Tm2Ni21B6 (Fm-3m): calculated and measured properties

### Volume
| source | value | notes |
|---|---|---|
| DFT-PBE | 10.35 Å³/atom | calculated |
| DFT-r2SCAN | 10.1 Å³/atom | calculated |
| lab | 10.36 Å³/atom | diffraction |

### Lattice constant a
| source | value | notes |
|---|---|---|
| DFT-PBE | 10.63 Å | calculated |
| lab | 10.643 Å | 298 K |
| lab | 10.633 Å | diffraction |